Benchmark for monoclinic Ga2O3

Electronic dielectric constant: calculated: r2SCAN0 3.41; HSE06 3.58; BLYP 4.23; PBE 4.22; revPBE+D3 4.15; r2SCAN, on the r2SCAN+rVV10 structure 3.76; r2SCAN+D3(BJ)-ATM 3.773; PBEsol 4.122; r2SCAN 3.77; HSE06+D3 3.57; LDA 4.08; r2SCAN+rVV10 with independent particles and HSE06's gap 3.47; r2SCAN+D4 3.759; PBE0 3.58 | lab: 3.72 (square of refractive index)
Debye temperature: calculated: r2SCAN 546.8 K; PBEsol 533.2 K; PET-OMAD-S (machine-learned potential) 535 K; r2SCAN, from the elastic constants 549 K | lab: 738 K; 562 K (single crystal, from elastic constants measured by resonant ultrasound spectroscopy)
Bulk modulus: calculated: B3LYP 172 GPa; BEEF-vdW 150 GPa; PET-OMAD-S (machine-learned potential) 165.3 GPa; GFN1-xTB (tight binding) 118.8 GPa; LDA 183 GPa; PBE0 183 GPa; PET-OMat, Reuss's bound at 300 K, on a structure that the potential relaxed and DFT didn't 147 GPa; r2SCAN+D4 186 GPa; vdW-DF-cx 166 GPa; PBEsol 169.3 GPa; vdW-DF3-opt2 163 GPa; PBE 156 GPa; HSE06 181 GPa; PET-OMAD, Reuss's bound at 300 K, on a structure that the potential relaxed and DFT didn't 158 GPa | lab: 185 GPa (β, 298 K, Voigt average of measured single-crystal stiffnesses)